{"formula": "Ca2N", "sg": "R-3m", "xc": "PET-MAD-S 1.6 (machine-learned potential)", "mean atomic volume [Å^3/atom]": 23.8, "lab value": "volume = 24.02 Å³/atom (298 K, diffraction)"}
{"formula": "rhombohedral copper aluminum ditelluride", "sg": "R-3m, rhombohedral", "xc": "PET-MAD-S 1.6 (machine-learned potential)", "mean atomic volume [Å^3/atom]": 22.7}
{"formula": "Pd2GeSi", "sg": "Pmc21", "case": "-1.5% biaxial strain in the (001) plane", "xc": "GGA-PBEsol", "mean atomic volume [Å^3/atom]": 15.0}
{"formula": "TlMnBO3", "sg": "P63/mmc", "xc": "PBE+U", "mean atomic volume [Å^3/atom]": 12.9}
{"formula": "trigonal Co3Cu2", "sg": "P-3m1, trigonal", "case": "+2.4% [0001] uniaxial strain", "xc": "GGA-PBEsol", "mean atomic volume [Å^3/atom]": 10.9}
{"formula": "beta-Pb3P2O8", "xc": "rev-vdW-DF2", "mean atomic volume [Å^3/atom]": 13.6, "lab value": "Pb3P2O8 (C2/c): volume = 13.93 Å³/atom (diffraction)"}
{"formula": "cubic calcium pyroniobate", "sg": "Fd-3m, cubic", "xc": "GGA-PBEsol", "mean atomic volume [Å^3/atom]": 12.8, "lab value": "volume = 12.56 Å³/atom (diffraction)"}
{"formula": "SnGeSi2O8", "sg": "P1", "case": "-3% biaxial strain in the (001) plane", "xc": "GGA-PBE", "mean atomic volume [Å^3/atom]": 16.4}
{"formula": "tetragonal Pb2HfTiO6", "sg": "I4mm, tetragonal", "xc": "r²SCAN+SOC", "mean atomic volume [Å^3/atom]": 13.4}
{"formula": "hexagonal tin dioxide", "sg": "P6_222, hexagonal", "xc": "rigid-ion Morse (force field)", "mean atomic volume [Å^3/atom]": 24.0, "lab value": "SnO2 (P42/mnm): volume = 11.97 Å³/atom (diffraction)"}
{"formula": "TeCl2", "sg": "P42/mnm", "xc": "r²SCAN+D3(BJ)", "remark": "doubtful", "mean atomic volume [Å^3/atom]": 39.0}
{"formula": "half-Heusler HfPtSn", "xc": "GGA-PBE", "mean atomic volume [Å^3/atom]": 21.6, "lab value": "volume = 20.94 Å³/atom (diffraction)"}
{"formula": "trigonal TiW3C2N2", "sg": "P3m1, trigonal", "case": "+0.8% [1-100] uniaxial strain", "xc": "GGA-PBEsol", "mean atomic volume [Å^3/atom]": 10.1}
{"formula": "tetragonal K3TaV2O9", "sg": "P4/mmm, tetragonal", "xc": "PET-OMat-S (machine-learned potential)", "mean atomic volume [Å^3/atom]": 12.1}
{"formula": "Heusler AuAgZn2", "xc": "GGA-PBE", "mean atomic volume [Å^3/atom]": 16.1, "lab value": "volume = 15.60 Å³/atom (diffraction)"}
{"formula": "tetragonal ordered CdS0.5Te0.5", "sg": "P-4m2, tetragonal", "xc": "PET-MAD-S 1.6 (machine-learned potential)", "mean atomic volume [Å^3/atom]": 30.0}